DFT results

Formula	Symmetry	Theory	Result	observed
NiTeSe	P3m1	r²SCAN+rVV10	volume 20 Å³ per atom	-
monoclinic KLaSiS4	P2_1, #4	r2SCAN	calculated bandgap 3.2 eV	-
KLaTc2O6	Cmmm	r2SCAN	maximum on-site magnetic moment 1.38 Bohr magnetons; magnetic polarization J 0.00 T; energy by which FM order is favored over the best competing order -379 meV per magnetic atom	-
ScCo3Be2	P6/mmm	PBE	net spin moment 0.4 μB per atom	-
orthorhombic Y3Co2Si7	Amm2, #38	r2SCAN	volume 17 Å³ per atom	-
tetragonal CsAuO	I4/mmm, #139	HSE06	calculated smallest direct gap 2.51 eV	-
monoclinic LiTaOCl4	C2/c, #15	r²SCAN+rVV10	net spin moment 0.0 μB per atom	-
IrTe3	R-3c	r2SCAN	net spin moment 0.0 μB per atom	-
orthorhombic Yb3Pd4Ge4	Immm, #71	PBE	compression modulus 97 GPa	-
tetragonal RbInSe2 (rubidium indium diselenide)	I4/mcm, #140	PBE	volume 32 Å³ per atom	RbInSe2 (C2/c): volume 32.77 Å³/atom (diffraction)
Ge2SeS3	I-42d	HSEsol	net spin moment 0.0 μB per atom	-
Mg5Mn2Sn2Te3	I4/mmm	r2SCAN	net spin moment 0.0 μB per atom	-